DFT results

crystal, space group, case, functional, remark, result, experiment
Pt2Cu3, R-3m, -, PBE, -, unit-cell parameter a 2.704 Å; lattice constant c 32.28 Å; volumetric mass density 14.15 g/cm³; ⟨d_NN⟩ 2.586 Å; minimum first-shell coordination distance d_min of Cu 2.535 Å; longest Cu bond length in the first coordination shell 2.704 Å, -
rhombohedral TiTa6, R-3, +1.5% (0001) biaxial strain, PBEsol, -, strain component in the direction normal to (0001) -1.610 %, -
orthorhombic VNbS4, Cmmm, at a pressure of 4 GPa, PBEsol, -, volume 17.6 Å³ per atom, -
ZrSnS4, -, "two-dimensional structure, isotropic in-plane strain of -1%", MACE-MPA-0 (machine-learned potential), -, "elastic strain energy 2.322 meV per atom; average in-plane stress σ_2D (+ tensile, − compressive) -0.960 N/m", -
rhombohedral InMnBr3, R3m, -, HSEsol, not the ground state, total magnetic moment per atom 1.00 Bohr magnetons per atom, -
VReS4, P-3m1, -, optB88-vdW, -, density of states within about 0.4 eV of the Fermi energy 0.725 states/eV per atom; spin polarization around the Fermi energy -4.47 %; largest local magnetic moment (spin contribution) 0.377 μ_B, -
tetragonal RuNbN2, I41/amd, -, MACE-MPA-0 (machine-learned potential), -, min. optical phonon freq. at Γ (imag. as negative) -121.0 cm-1, -
chalcopyrite copper aluminum disulfide, -, -, HSE06, -, computed smallest direct gap 2.667 eV, band gap = 3.5 eV (chalcopyrite)
monoclinic RuCoNi2B4, Pm, -, SevenNet-l3i5 (machine-learned potential), -, volume 8.6 Å³ per atom, -
KZnP, P63/mmc, "+2% biaxial strain in the (0001) plane, other dimensions held", HSE06@PBE, -, computed energy gap 1.54 eV, -
rhombohedral In4PAs3, R3m, "[11-20] axis strained by +2.4%, remaining dimensions unchanged", r2SCAN, -, ⟨d_NN⟩ 2.623 Å; minimum first-shell coordination distance d_min of P 2.574 Å; longest P bond length in the first coordination shell 2.632 Å, -
Ta3WC4, R-3m, +1% uniaxial strain along [0001], PBEsol, -, mean lateral strain ε_lat -0.285 %, -
HfSiO4, P-421m, at 5 GPa, HSE06, -, computed energy gap 4.88 eV, HfSiO4 (amorphous) at ambient pressure: band gap = 6.0 eV
monoclinic Pb2YTaS6, C2/m, -, SevenNet-l3i5 (machine-learned potential), -, E_form -1.00 eV/atom, -
Zr2CTl MAX phase, -, -, r2SCAN, -, incompressibility 125 GPa, -
orthorhombic AuAlTeSe, Pmm2, -, PET-OMat-S+D3(BJ) (machine-learned potential), without LO-TO splitting, ω_max(Γ) 281 cm-1, -
SnO2, P3221, -, MACE-MPA-0 (machine-learned potential), -, volume 19.4 Å³ per atom, SnO2 (P42/mnm): volume = 11.91 Å³/atom (diffraction)
tetragonal Tl2HI, P4/mmm, at a pressure of 1 GPa, PBE, -, density of states within about 0.2 eV of the Fermi energy 0.078 states/eV per atom, -
monoclinic HfTiI8, P2, -, MS2, -, computed energy gap 1.26 eV, -
tetragonal LaMnMg2, P4/mmm, -, MACE-MPA-0 (machine-learned potential), -, min. optical phonon freq. at Γ (imag. as negative) 61.35 cm-1, -
tetragonal InAuO, P4/mmm, -, MACE-MPA-0 (machine-learned potential), -, C11 130.3 GPa; C12 114.6 GPa; C13 84.08 GPa; C33 132.2 GPa; C44 1.03 GPa, -
orthorhombic calcium magnesium silicide, Pnma, [001] axis strained uniaxially by +0.8%, PBE, -, volume 23.0 Å³ per atom, "unstrained CaMgSi (Pnma): volume = 22.68 Å³/atom (100 K, diffraction)"
hexagonal TaNbN2, P-6, -2.4% (0001) biaxial strain, PET-OMat-S (machine-learned potential), -, elastic strain energy 27.09 meV per atom; mean in-plane stress (negative in compression) -15.99 GPa, -
tetragonal HfGe5N8, I-4, -, PBE, -, computed energy gap 1.16 eV, -